tetragonal AlGa2Zr(221) slab (P4/mmm) | r²SCAN | work function φ 4.14 eV
monoclinic sodium metaniobate (Cc) | r²SCAN | calculated Eg^dir 4.13 eV [experimental value: NaNbO3 (Pbcm): smallest direct gap 4.45 eV (295 K, spectroscopic ellipsometry)]
cubic perovskite CuLaO3 | r2SCAN+U | magnetization M 0.00 μB/atom
hexagonal niobium(III) nitride(10-11) slab (P-62m) | r²SCAN | γ_surf 2.42 J/m2